Simulation summary

| Formula | Space group | Case | Theory | Remark | Result | lab value |
|---|---|---|---|---|---|---|
| Hf₃ZrSi₄ | Pmm2, #25 | - | PET-OMAD-S (machine-learned potential) | - | V/N 17.3 A^3/atom | - |
| GaInO₃ | Pnma, #62 | - | MACE-MPA-0 (machine-learned potential) | - | V/N 10.9 A^3/atom | GaInO3 (P63/mmc): volume = 11.42 Å³/atom (diffraction) |
| CdCl2-type nickel chloride | - | (0001) in-plane biaxial strain of -4.5% | MACE-MPA-0+D3(BJ) (machine-learned potential) | - | strain energy Es 40.80 meV per atom; average in-plane stress (tensile positive) -7.543 GPa | - |
| δ-tungsten mononitride | P6̄m2, #187 | - | PET-OMat-S (machine-learned potential) | - | compression modulus 374 GPa | bulk modulus = 342 GPa (powder, hydrostatic volume compression) |
| CaPbHfTiO6 | Pm | at 3 GPa | r2SCAN | doubtful: the cells may differ in a second way, such as a distortion that only some of them made, so their differences needn't come from the stated change | maximum distance from O to its first-shell neighbors 2.201 Å; volume strain εV -3.089 % | - |
| tantalum pentoxide (Ta₂O₅) | Pmmn, #59 | -1.5% strain applied along the [010] axis | PET-OMAD-S (machine-learned potential) | - | V/N 13.7 A^3/atom | unstrained Ta2O5 (Pmmm): volume = 12.73 Å³/atom (diffraction) |
| orthorhombic Al₆Mn | - | (001) in-plane biaxial strain of +1.5% | PBE | - | maximum distance from Al to its first-shell neighbors 3.025 Å; out-of-plane strain normal to (001) -1.038 % | - |
| TaSbO₅ | Pm, #6 | (001) in-plane biaxial strain of -4.5% | PBEsol | - | unit-cell edge length a 3.693 Å; b-axis lattice constant 3.662 Å; lattice parameter c 6.687 Å; calculated density 7.198 g/cm³; mean nearest-neighbour distance 1.904 Å; minimum first-shell distance around Ta 1.902 Å | - |
| rhenium ditelluride (ReTe₂) | P3̄m1, #164 | - | PBE | - | N(E) within ~0.2 eV of EF 0.678 states/eV per atom; mean Fermi velocity ⟨vF⟩ 3.386 10⁵ m/s; spin polarization P close to the Fermi level 58.07 %; largest single-site spin moment (m_max) 1.201 μ_B | - |
| NiBr2 | - | sheet | PBE | - | conduction band minimum below the vacuum level 5.17 eV | - |
| Si3C2 | Imm2 | - | GFN1-xTB (tight binding) | - | V/N 13.5 A^3/atom | - |
| HfTiC2 | C2/m | +3.6% biaxial strain in the (100) plane, other dimensions held | PBEsol | - | N(E) within ~0.2 eV of EF 0.156 states/eV per atom; strain energy Es 50.95 meV per atom; average in-plane stress (tensile positive) 19.04 GPa | - |